At the revPBE level, body-centered cubic K shows a volume of 67.3 Å³ per atom. As measured, it has a volume of 71.77 Å³/atom (66 K, diffraction).
At the DFT (PBEsol) level, intermetallic Pd3IrCo12 in P-6m2, hexagonal shows a volume of 11.6 Å³ per atom.
At the PET-OMat-S (machine-learned potential) level, intermetallic Pd3Au2Ag in Amm2, orthorhombic shows a volume of 16.6 Å³ per atom.
At the DFT (PBEsol) level, Ti2GeNi3 in C2 shows a volume of 12.5 Å³ per atom.
According to MEAM (force field), hcp Ir has a volume of 14.2 Å³ per atom. In the lab, Ir (Fm-3m) shows a volume of 14.15 Å³/atom (diffraction).
At the PET-MAD-S 1.6 (machine-learned potential) level, C14 SrMg2 in P63/mmc, hexagonal shows a volume of 32.2 Å³ per atom. As measured, it has a volume of 31.40 Å³/atom (diffraction).
At the PBE+D3(BJ) level, the zirconium tin telluride ZrSnTe4 in P2/m, monoclinic shows a volume of 30.2 Å³ per atom.
According to PET-OMat-S (machine-learned potential), the magnesium cobalt oxide MgCo3O4 in C2/m, monoclinic (remark: not the ground state) has a volume of 9.8 Å³ per atom.